Simulation summary

Crystal	Symmetry	Case	experimental value	Method	Remark	Magnetization M [Bohr magnetons per atom]
Fe$_{3}$CuPtNi$_{7}$	No. 47	-	-	r2SCAN	-	1.22
HfTiVTe$_{6}$	No. 156	-	-	PBEsol+SOC	-	0.14
Mn$_{2}$CAs$_{2}$O$_{2}$	No. 12	-	-	HSE06	-	0.00
LaCoRhPt$_{3}$	No. 74	-	-	r2SCAN	not the ground state; doubtful: two programs disagree under PBEsol	0.46
VNi	I41/amd	-	-	PBEsol	-	0.52
UFe4Al8	I4/mmm	-	-	r2SCAN+SOC	doubtful	0.32
Mn3WO8	P2	-	-	PBEsol	not the ground state	0.92
vanadium(III) chloride	-	sheet	-	HSE06	-	0.50
EuCuBi	No. 194	-	saturation moment per atom 2.43 μB (hexagonal ZrBeSi-type, single crystal, in a saturating field, along c, 2 K, isothermal magnetisation up to 16 T)	PBEsol+SOC	-	2.32
cubic barium nickelate	-	keeping the SrNiO$_{3}$ lattice	-	HSE06	doubtful	0.00
BaRhTeO6	P312	-	-	PBEsol	-	0.11
ordered Zr$_{0.5}$Ti$_{0.5}$Co	No. 225	(111) biaxial strain, ε = -0.8%	-	r2SCAN	-	0.47
Rh4Au2Ni5	P-1	on the lattice of Co2Rh4Ni5	-	r2SCAN	doubtful	0.55
C6H8Cl6Cu2N4	P-1	-1.6% biaxial strain in the (001) plane	-	LDA	not the ground state	0.01
diiron silicide	No. 164	moments aligned ferromagnetically	-	PBEsol+SOC	-	0.66
LiNbO3-type TiMnO$_{3}$	-	-	-	PBE0	-	0.00
CuTa2O6	P-421m	-	-	PBEsol	-	0.11
Mn$_{3}$Fe$_{3}$Co$_{2}$Ni$_{2}$	No. 99	-	-	PBEsol	doubtful	0.83
Pd$_{3}$Co$_{2}$In$_{2}$	No. 12	-	-	BEEF-vdW	-	0.49
SrCuCrS$_{3}$	No. 63	spin-parallel state	-	r2SCAN	-	0.50
Ag$_{3}$CoCu$_{6}$Al$_{2}$	No. 8	-	-	r2SCAN	-	0.16
Ti2Cu3	P4/nmm	-	-	HLE17	-	0.17
Co$_{2}$Te	No. 63	-	-	optB86b-vdW	-	0.74
Co3Ni	P63/mmc	-	-	SCAN+rVV10	-	1.50
MnBPb	No. 11	spin-parallel state	-	optB86b-vdW+SOC	-	0.72
Y3Mn2In3	P-62m	-	-	r2SCAN	-	0.85
Ba$_{2}$VInAl$_{2}$S$_{8}$	No. 111	-	-	PBEsol	-	0.14
CoCuO$_{4}$	No. 109	under 16 GPa	-	HSE03	-	0.34
CrHgO$_{2}$	No. 166	AFM ↑↑↓↓	-	PBEsol	-	0.00
CmPd$_{3}$	No. 221	+3% [110] uniaxial strain	-	HSE06	-	0.00
Ca$_{2}$CrSbO$_{6}$	No. 12	spin-parallel state	Ca2CrSbO6 (P21/c): saturation moment per atom 0.236 μB (powder, 5 K, magnetometry)	TM	-	0.30
Nb$_{3}$CrC$_{2}$N$_{2}$	No. 156	moments aligned ferromagnetically	-	v2-sregTM	-	0.22